| formula | space group | case | measured | theory | heat of formation [eV atom⁻¹] |
|---|---|---|---|---|---|
| RhIr2Te6 | C2/m | - | - | optB86b-vdW | -0.31 |
| Se3 Sr4 | R-3m | - | - | r2SCAN+rVV10 | -2.00 |
| Ag1 As1 O2 | Pbca | - | - | r2SCAN | -0.87 |
| MnP-type PtSi | - | ISPIN = 1 | PtSi (Pnma): formation enthalpy = -120 kJ/mol (298.15 K) | r2SCAN | -0.69 |